Calculated properties

Calculations on the (001) surface of Au (space group I4/mmm, tetragonal) (7.2 Å thick) with DFT-PBEsol (remark: doubtful) yield a mean density of states in a window of roughly ±0.2 eV centred on E_F of 0.320 states/eV per atom.

Calculations on ZrB12 (space group Fm-3m) with DFT-PBEsol yield a formation energy of -0.2 eV per atom.

With PET-OMat-S (machine-learned potential), we obtain for tungsten molybdenum chromium nitride (WMo2CrN4) (space group P-3m1, trigonal) a formation energy of -0.4 eV per atom.

With DFT-PBE, we obtain for yttrium manganese tin germanide (YMn6Sn5Ge) (space group P-6m2, hexagonal) a mean density of states in a window of roughly ±0.4 eV centred on E_F of 0.564 states/eV per atom, a spin polarisation in the vicinity of the Fermi level of -13.16 %, a largest single-site spin moment (m_max) of 2.306 μB and an E_mix (ref. YMn6Sn6 and YMn6Ge6, both P6/mmm) of 24.91 meV per atom.

Calculations on C incorporated on the N sublattice (CN) (next to 3 Al and 1 In) in InAl2N2P (space group P3m1, trigonal) (25% C doping) with DFT-r2SCAN yield a mean density of states in a window of roughly ±0.4 eV centred on E_F of 0.186 states/eV per atom.

Calculations on the (010) surface of Sc2TiSiO7 (space group Cm, monoclinic) (8.7 Å thick) with DFT-PBE yield a conduction band minimum below the vacuum level of 2.5 eV.

With rev-vdW-DF2, we obtain for a two-dimensional crystal of BiI3-type VBr3 (1-layer slab) a largest single-site spin moment (m_max) of 1.938 μB.

With DFT-PBE, we obtain for a neutral vacancy on the Al sublattice (VAl) in Hf4Al2CN (space group P-3m1, trigonal) (32-atom supercell, referenced to the pure elements) an energy of formation of 3.0 eV.

Calculations on a slab cut parallel to the (110) plane of intermetallic NiFe (≈9-Å-thick layer, film plane {100} in the underlying cubic frame, outermost Fe exchanged for Mn) with DFT-PBE yield a WF of 4.4 eV.

With RPBE, we obtain for the (110) surface of aluminum antimonide (AlSb) (space group F-43m, cubic) (8.8 Å thick) a surface energy of 0.5 J m-2.

Calculations on Pb incorporated on the Ti sublattice (PbTi) in titanium tantalum oxide (TiTaO4) (space group I41md, tetragonal) (1 out of 6) with DFT-PBE yield a mean density of states in a window of roughly ±0.4 eV centred on E_F of 0.314 states/eV per atom, a spin polarisation in the vicinity of the Fermi level of 62.09 %, a net magnetic moment of the simulation cell (spin only) of 3.978 μB and a largest single-site spin moment (m_max) of 0.557 μB.

Calculations on the (100) surface of orthorhombic NiGe (5.3 Å thick) with DFT (LDA) yield a surface energy of 2.0 J m-2.

Calculations on indium gallium phosphide (InGa2P3) (space group P3m1, trigonal) with DFT-PBEsol yield a calculated widest band gap in the vicinity of the Fermi level of 0.939 eV and a calculated electronic gap between occupied and empty levels of 0.939 eV.

Calculations on the (010) surface of lautite (CuAsS) (space group Pnma) (7.5 Å film) with DFT-r2SCAN yield a surface energy of 0.5 J m-2.

With DFT-r2SCAN, we obtain for a neutral Si vacancy (site 3 of 9) in SnSi9 (space group Cm) (30-atom cell, Sn-rich) an energy of formation of 2.3 eV.

Calculations on a neutral W antisite on the Mo site (WMo) in tungsten molybdenum nitride (WMoN2) (space group Imm2, orthorhombic) (32-atom supercell, referenced to the pure elements) with DFT-PBE yield an energy of formation of 0.5 eV.

With DFT-PBEsol, we obtain for Ge incorporated on the Al sublattice (GeAl) in Ti2AlC MAX phase (space group P63/mmc, hexagonal) (12.5% Ge doping) a cell length a of 3.040 Å, a unit-cell edge length c of 13.54 Å, a mean dopant-site bond length (CN = 12) of 2.932 Å and a lattice volume change on a per-atom basis of -0.695 %.

With DFT-r2SCAN, we obtain for Ga incorporated on the Ge sublattice (GaGe) in cubic CoGe (1 out of 16) (remark: doubtful: it includes the strain energy of another functional's geometry) a substitution energy E_sub of -0.3 eV.

With PET-MAD-S 1.6 (machine-learned potential), we obtain for NaLaZnCd3P4 (space group Pm) a formation energy of -0.7 eV per atom.

With DFT-PBE, we obtain for yttrium gallium indium nitride (YGaInN3) (space group Cc, monoclinic) a G_Hill of 47.66 GPa, a VRH-averaged elastic modulus E of 127.4 GPa and a frequency of the highest optical mode at Γ in the computed cell of 608.2 cm^-1.

Calculations on zinc-blende InP (space group F-43m) with DFT-PBE yield a V/N of 26 A^3/atom. Measurements on it find a volume of 25.27 Å³/atom (diffraction).

Calculations on the (100) surface of intermetallic Ni3Fe (space group Pmmn, orthorhombic) (4.0 Å thick) with DFT-PBEsol yield a magnetic moment per atom of 1.2 μB per atom.

With optB88-vdW, we obtain for a neutral Te self-interstitial (Te_i) in niobium molybdenum telluride (NbMoTe4) (space group P-6m2, hexagonal) (24-atom supercell, referenced to the pure elements) (remark: doubtful: it includes the strain energy of another functional's geometry) an energy of formation of 3.2 eV.

Calculations on θ-TaN with DFT-PBE yield a cell length a of 2.952 Å and a unit-cell edge length c of 2.900 Å. Measurements on it find a = 2.938, c = 2.883 Å (diffraction).